Zr3Pt3Ge2Si (space group P-62m) by r²SCAN+rVV10 → calculated energy band gap 0.0 eV
Sr4As2ClBr (space group Imma) by HSEsol → calculated energy band gap 1.2 eV
Cu2NiSnO4 (space group P2/m), spins parallel by AM05+U → calculated energy band gap 1.0 eV
In3Al2P5 (space group R3m), biaxial ε_∥ = -1%, (11-20) plane by HSE06 → calculated energy band gap 1.8 eV [measured: In3Al2P5 (alloy, P63mc): band gap 2.23 eV (nanostructure, 300 K, photoluminescence)]
SnSSe (space group Pm) by rev-vdW-DF2 → calculated energy band gap 0.4 eV [measured: SnSSe (alloy, P-3m1): band gap 1.59 eV (nanostructure, diffuse reflectance)]
Be2CdSe3 (space group Cc), using the Be2ZnSe3 cell parameters by PBEsol0 → calculated energy band gap 3.9 eV
NaGaAsH (space group P63mc) by WC → calculated energy band gap 1.2 eV
Pt2Zn4AlSi (space group P-6m2) by WC → calculated energy band gap 0.0 eV
Ta12Cu3Ni (space group I4/mmm) by HSE06 → calculated energy band gap 0.0 eV
full-Heusler MnCo2Ge, +3% (001) biaxial strain, out-of-plane dimension fixed by HSE06 → calculated energy band gap 0.0 eV [measured: unstrained MnCo2Ge (L21 Heusler, Fm-3m): band gap 0 eV (metallic, no gap)]
K2NaTiOF5 (space group I4mm) by DD-PBE0 → calculated energy band gap 9.1 eV
Ag2CuPO4 (space group P1), +0.8% uniaxial strain along [001] by ωB97X → calculated energy band gap 6.8 eV